| Formula | Symmetry | Functional | Result | observed |
|---|---|---|---|---|
| RbH2PO4 | I-42d | vdW-DF3-opt2 | lattice constant a 7.537 Å; lattice constant c 7.219 Å | a = 7.586, c = 7.254 Å (paraelectric tetragonal, 150 K, 5 K above Curie temperature, neutron diffraction) |
| cubic TiBr$_4$ | - | r2SCAN+D3 | lattice constant a 11.162 Å | a = 11.27 Å (D1_1 (SnI4 type), diffraction) |
| Ba1 O9 Ti4 | Pmmn, #59 | PBE+D3 | lattice constant a 3.790 Å; lattice constant b 14.574 Å; lattice constant c 6.332 Å | a = 3.794, b = 14.527, c = 6.293 Å (on the paper's own axes) |
| body-centered cubic K | - | MS2 | lattice constant a 5.292 Å | a = 5.225 Å (bcc, 0 K) |
| orthorhombic SiS2 | Ibam | rev-vdW-DF2 | lattice constant a 5.494 Å; lattice constant b 9.508 Å; lattice constant c 5.570 Å | a = 5.564 Å (structure determination, on the paper's own axes) |
| HfB2O5 | P21/c | r²SCAN | lattice constant a 4.384 Å; lattice constant b 6.906 Å; lattice constant c 8.970 Å; cell angle β 90.72 degrees | a = 4.384, b = 6.905, c = 8.973 Å (X-ray diffraction, on the paper's own axes) |
| As2 Cd4 I3 | Pa$\bar{3}$, #205 | r²SCAN | lattice constant a 13.136 Å | a = 12.993 Å (single crystal, X-ray diffraction) |
| Ga1 N1 Ti2 | P6$_3$/mmc, #194 | optB86b-vdW | lattice constant a 2.996 Å; lattice constant c 13.238 Å | a = 3.004 Å (hexagonal) |